{"formula": "FeCoNi2B4", "sg": "No. 25", "xc": "PET-OMat-S (machine-learned potential)", "shear modulus (Hill average) [GPa]": 124.4, "Young's modulus (Hill average) [GPa]": 323.5, "Poisson's ratio (Hill average)": 0.300, "longitudinal speed of sound in a polycrystal [km/s]": 7.771, "transverse speed of sound in a polycrystal [km/s]": 4.156, "elastic Debye temperature [K]": 692.9}
{"formula": "Sn2HgSeTe2", "sg": "P-3m1", "case": "-1.5% biaxial strain in the (0001) plane, other dimensions held", "xc": "PBE", "density of states within about 0.2 eV of the Fermi level [states/eV per atom]": 0.406, "mean in-plane stress, positive in tension [GPa]": -1.591}
{"formula": "In5AlP6", "sg": "P3m1", "xc": "PET-OMat-S (machine-learned potential)", "lowest optical phonon at the zone centre (negative if imaginary) [cm⁻¹]": 35.26}
{"formula": "LiCu3Si2", "sg": "No. 164", "xc": "WC", "density of states within about 0.4 eV of the Fermi level [states/eV per atom]": 0.358}
{"formula": "WO3", "sg": "No. 63", "measured": "WO3 (P21/c): volume = 13.24 Å³/atom (diffraction)", "xc": "LDA", "volume [Å³ per atom]": 13.5}
{"formula": "MgZnSn2O6", "sg": "R3", "case": "-1.2% biaxial strain in the (0001) plane", "xc": "PBE+D3(BJ)", "energy relative to the unstrained cell [meV/atom]": 3.752, "mean in-plane stress, positive in tension [GPa]": -4.251}
{"formula": "CdZnO2", "sg": "No. 156", "case": "+2.25% (0001) biaxial strain", "xc": "PBE", "energy relative to the unstrained cell [meV/atom]": 5.872, "mean in-plane stress, positive in tension [GPa]": 2.917}
{"formula": "SnZnTe2", "sg": "No. 140", "xc": "RPBE", "formation energy [eV per atom]": 0.07}
{"formula": "AgIn", "sg": "Pm", "case": "-1.6% biaxial strain in the (001) plane", "xc": "r2SCAN", "density of states within about 0.2 eV of the Fermi level [states/eV per atom]": 0.276, "energy relative to the unstrained cell [meV/atom]": 3.472, "mean in-plane stress, positive in tension [GPa]": -1.684}
{"formula": "HfZrO4", "sg": "Cmmm", "xc": "GW (G0W0@PBE)", "calculated band gap [eV]": 5.15}
{"formula": "YSc2N3", "sg": "No. 164", "case": "uniaxial strain ε = +1.6% along [1-100]", "xc": "PBEsol", "lowest optical phonon at the zone centre (negative if imaginary) [cm⁻¹]": 148.8}
{"formula": "Na2La2Ti3O10", "sg": "I4/mmm", "measured": "volume = 12.36 Å³/atom (diffraction)", "xc": "SevenNet-l3i5+D3(BJ) (machine-learned potential)", "volume [Å³ per atom]": 12.4}
{"formula": "In", "sg": "Im-3m", "measured": "In (face-centred tetragonal, I4/mmm): density = 7.31 g/cm³ (293 K)", "xc": "r2SCAN", "lattice constant a [Å]": 3.762, "density [g/cm³]": 7.162, "mean distance to the nearest neighbour [Å]": 3.258}
{"formula": "Ga4Al2Sb2PN3", "sg": "No. 6", "case": "uniaxial strain ε = +2.4% along [001]", "xc": "MACE-MPA-0 (machine-learned potential)", "energy relative to the unstrained cell [meV/atom]": 2.829, "uniaxial stress, positive in tension [GPa]": 1.974}
{"formula": "PtMn", "sg": "No. 123", "case": "-0.5% (110) biaxial strain", "measured": "unstrained PtMn (P4/mmm): a = 2.83, c = 3.66 Å (diffraction)", "xc": "PBEsol", "remark": "not the ground state", "lattice constant a [Å]": 2.866, "lattice constant c [Å]": 3.503, "density [g/cm³]": 14.43, "mean distance to the nearest neighbour [Å]": 2.670, "shortest distance from Mn to its first shell of neighbours [Å]": 2.670, "longest distance from Mn to its first shell of neighbours [Å]": 2.866}
{"formula": "Co3Ag3In2Bi2", "sg": "No. 25", "xc": "r2SCAN", "remark": "doubtful: it includes the strain energy of another functional's geometry", "formation energy [eV per atom]": 0.31}
{"formula": "L21 ZnCo2Ge", "case": "lattice fixed to that of MnCo2Ge", "xc": "PBEsol", "mean distance to the nearest neighbour [Å]": 2.448, "mean distance from the Zn site to its 8 nearest neighbours [Å]": 2.448}
{"formula": "Ni", "sg": "No. 139", "case": "at a pressure of 4 GPa", "measured": "Ni (fcc, Fm-3m) at ambient pressure: saturation moment per atom = 0.6 μB", "xc": "WC", "magnetic moment [μB per atom]": 0.57}
{"formula": "diopside (CaMgSi2O6)", "sg": "No. 15", "measured": "a = 9.752, b = 8.926, c = 5.248 Å (powder XRD, on the paper's own axes), density = 3.28 g/cm³ (diopside, specific gravity)", "xc": "LDA", "lattice constant a [Å]": 9.675, "lattice constant b [Å]": 8.769, "lattice constant c [Å]": 5.211, "density [g/cm³]": 3.379, "mean distance to the nearest neighbour [Å]": 1.725, "β of the conventional cell [°]": 105.7}
{"formula": "beta-NiAl", "measured": "shear modulus = 71.5 GPa (B2, 298 K), Young's modulus = 188 GPa, C11 = 211.5 GPa (single crystal), C12 = 143.2 GPa (single crystal)", "xc": "PBEsol", "density of states within about 0.2 eV of the Fermi level [states/eV per atom]": 0.411, "mean Fermi velocity [10⁵ m/s]": 7.403, "shear modulus (Hill average) [GPa]": 78.94, "Young's modulus (Hill average) [GPa]": 205.5, "elastic constant C11 [GPa]": 223.6, "elastic constant C12 [GPa]": 147.4}
{"formula": "stannite Cu2ZnSnS4", "case": "+2.4% (100) biaxial strain", "measured": "unstrained Cu2ZnSnS4 (I-4): volume = 20.02 Å³/atom (293 K, diffraction)", "xc": "MACE-MPA-0 (machine-learned potential)", "volume [Å³ per atom]": 20.7}
{"formula": "HfVO4", "sg": "No. 119", "xc": "PET-OMat-S (machine-learned potential)", "volume [Å³ per atom]": 12.8}
{"formula": "KLaZr2O6", "sg": "No. 123", "xc": "PBE", "remark": "doubtful", "hole mass (harmonic mean over directions) [m_e]": 1.601}
{"formula": "trigonal Se", "sg": "No. 154", "case": "uniaxial strain ε = +2% along [0001]", "measured": "unstrained Se (trigonal, P3121): hole mass = 1.4 m_e (density-of-states)", "xc": "PBE+D3(BJ)", "remark": "doubtful: the gap is so narrow that the bands may be inverted", "hole mass (harmonic mean over directions) [m_e]": 0.155}